Within PET-OMat-S (machine-learned potential), Ti₂CrCN₂ (space group P-3m1) (-0.75% (11-20) biaxial strain) is found to have a ΔE vs. the undeformed cell of 1.745 meV per atom and a mean in-plane stress (negative in compression) of -3.933 GPa.
ZrTi2Nb2N5 (space group R3m) (-3.6% uniaxial strain along [0001]) was studied in PET-MAD-S 1.6 (machine-learned potential), where its volume per atom equals 10.5 Å³/atom.
A sheet of Nb₂CO₂ was studied in PBEsol, where its DOS near EF (about ±0.2 eV) equals 0.199 states/eV per atom.
A sheet of ZrHfS₂Se₂ was studied in HSE06@PBE, where its theoretical smallest valence-to-conduction band gap at the same k-point equals 1.712 eV.
Within PBEsol, anatase TiO2 (space group I41/amd) (-2% biaxial strain in the (110) plane) is found to have a ΔE vs. the undeformed cell of 6.526 meV per atom and a mean in-plane stress (negative in compression) of -4.417 GPa.
NiCu (space group Cmmm) was studied in MEAM (force field), where its volume per atom equals 11.4 Å³/atom.
ScAl₃N₄ (space group P3m1) was studied in LDA (remark: doubtful: it includes the strain energy of another functional's geometry), where its formation energy equals -1.72 eV atom⁻¹.
Ga2AsSb (space group P-4m2) (on the lattice of In2AsSb) was studied in PBEsol (remark: doubtful), where its polycrystalline Poisson's ratio ν (Hill average) equals 0.068.
Within WC, Cd₄Se₃Te (space group Cm) (under +3.38% shear between [010] and [100]) is found to have a hole effective mass (harmonic mean over directions) of 0.128 m_e, a ΔE vs. the undeformed cell of 1.074 meV per atom and a shearing stress of 0.349 GPa.
Li5Cl4Br (space group I4/mmm) was studied in PBEsol, where its static dielectric constant ε0 equals 14.0.
AuPb₄ (space group Ccce) (under +1.8% shear between [100] and [001]) was studied in MACE-MPA-0 (machine-learned potential), where its ΔE vs. the undeformed cell equals 0.337 meV per atom and its shearing stress equals 0.200 GPa.
Experimentally, unstrained BeTe (zincblende, F-43m) has a band gap of 2.7 eV. Within HSE06@PBE, wurtzite BeTe (space group P6₃mc) (-0.75% (0001) biaxial strain) (remark: doubtful: the step to a band edge, which was taken from another method's bands, may not hold here) is found to have a theoretical bandgap of 2.75 eV.
Within SevenNet-l3i5 (machine-learned potential), ZrWAl₆ (space group C2/m) (remark: without LO-TO splitting) is found to have a highest Γ-point phonon frequency of 328 cm^-1.
Measurements on SiO2 (P63/mmc) find a volume of 15.23 Å³/atom (diffraction). Within revTPSS, beta-tridymite SiO₂ (space group P6₃/mmc) is found to have a volume per atom of 17.2 Å³/atom.
Ta3NbN4O4 (space group Cm) (-3% biaxial strain in the (100) plane) was studied in SevenNet-l3i5 (machine-learned potential), where its volume per atom equals 13.5 Å³/atom.
When BiSe (P-3m1) is measured, the formation enthalpy is -46.1 kJ/mol (298.15 K). Within PBE+D4, nevskite (BiSe) (space group P-3m1) (remark: doubtful: it includes the strain energy of another functional's geometry) is found to have a formation energy of -0.34 eV atom⁻¹.
CsPbBr2I (space group P4/mmm) (+1.6% biaxial strain in the (100) plane) was studied in GW (G₀W₀@PBE), where its theoretical bandgap equals 2.14 eV.
In the lab, Pb0.5Sr0.5TiO3 (alloy) shows a refractive index of 2.27 (film, at 532 nm). Within PBEsol, SrPbTi₂O₆ (space group Pmm2) (+0.8% (100) biaxial strain) is found to have a lowest ω_opt(Γ) (< 0 if imaginary) of 65.05 cm^-1, an average high-frequency dielectric constant of 6.607 and a long-wavelength refractive index n∞ averaged over polarisation directions of 2.570.
ScGa2Al3N6 (space group Cm) was studied in PET-MAD-S 1.6 (machine-learned potential), where its formation energy equals -1.34 eV atom⁻¹.
CaMgF₄ (space group Cmmm) (+1.2% strain applied along the [100] axis) was studied in PBE (remark: without LO-TO splitting), where its highest Γ-point phonon frequency equals 454 cm^-1.
Within SCAN, AgCu₂Sb (space group F-43m) is found to have a volume per atom of 16.4 Å³/atom.
A sheet of NbSe₂ (biaxial in-plane strain ε = -0.75%) was studied in LDA (remark: without LO-TO splitting), where its highest Γ-point phonon frequency equals 299 cm^-1.
Within HSE06@PBE, MgZnF4 (space group Cmmm) (+1.6% uniaxial strain along [010], other dimensions held) is found to have a theoretical bandgap of 7.66 eV.
W₂Sn₂S₃Se₅ (space group P3m1) (under 2 GPa) was studied in PBE+D3(BJ), where its DOS near EF (about ±0.4 eV) equals 0.282 states/eV per atom.